First-principles data

ZrWS2Te2 (P3m1, no. 156) | vdW-DF2 | atomic volume: 27.0 Å³ per atom
In3Y2SbTe6 (Cm) | hybrid DFT (HSE06) | atomic volume: 34.7 Å³ per atom
NiCrF6 (R-3) | r²SCAN+rVV10 | atomic volume: 11.0 Å³ per atom
1T-HfSe2 (P-3m1, no. 164), under uniaxial strain of -2% in the [0001] direction | rev-vdW-DF2 | atomic volume: 24.5 Å³ per atom
chalcopyrite ZnSnN2 (I-42d, no. 122), at a pressure of 5 GPa | BLYP+U | atomic volume: 13.7 Å³ per atom
mercury lead telluride HgPbTe2 (P-4m2, no. 115) | PET-OMat-S (machine-learned potential) | atomic volume: 42.9 Å³ per atom
PdMn7 (Fm-3m) | MACE-MPA-0 (machine-learned potential) | atomic volume: 12.4 Å³ per atom
Ag2InBS4 (I-4, no. 82), under biaxial strain of +1% in the (001) plane | PET-OMat-S (machine-learned potential) | atomic volume: 20.7 Å³ per atom
scandium indium aluminum nitride Sc3In3Al2N8 (P2/m, no. 10) | DFT (PBEsol) | atomic volume: 11.0 Å³ per atom
ordered Ga0.5Al0.5N (R-3m, no. 166) | DFT-LDA | atomic volume: 8.7 Å³ per atom
Sr5CaAs4P2 (Amm2, no. 38) | DFT (PBEsol) | atomic volume: 28.3 Å³ per atom
AlBAs2 (P-4m2, no. 115) | DFT (r2SCAN) | atomic volume: 18.1 Å³ per atom
magnesium mercury zinc oxide MgHgZn2O4 (P3m1, no. 156) | HSE03 | atomic volume: 13.1 Å³ per atom
BaBrI (P4/nmm, no. 129) | DFT (r2SCAN) | atomic volume: 39.0 Å³ per atom
VRh intermetallic (Cmmm, no. 65) | DFT-LDA | atomic volume: 12.9 Å³ per atom [experiment: VRh (P4/mmm): volume = 13.58 Å³/atom (diffraction)]
TiTaMnNi (F-43m), -0.5% biaxial strain in the (001) plane | DFT (r2SCAN) | atomic volume: 13.6 Å³ per atom
indium gallium antimonide InGa5Sb6 (P3m1, no. 156) | r²SCAN+SOC | atomic volume: 29.9 Å³ per atom
barium silver bromide BaAg2Br8 (I422, no. 97), under uniaxial strain of +2% in the [110] direction | DFT (PBEsol) | atomic volume: 31.4 Å³ per atom
Ta3C2 (R-3c) | PET-OMAD-S (machine-learned potential) | atomic volume: 12.6 Å³ per atom
KRb3Br4F4 (Amm2, no. 38) | DFT (r2SCAN) | atomic volume: 26.1 Å³ per atom
K2LaRuO6 (Fm-3m) | DFT-LDA | atomic volume: 14.7 Å³ per atom
ordered Hf0.5Zr1.5Cu (P4mm, no. 99) | hybrid DFT (HSE06) | atomic volume: 19.4 Å³ per atom
In2PBi (P3m1, no. 156) | DFT (r2SCAN) | atomic volume: 31.7 Å³ per atom
Hf4Ge3C (Pm-3m, no. 221) | DFT (r2SCAN) | atomic volume: 18.0 Å³ per atom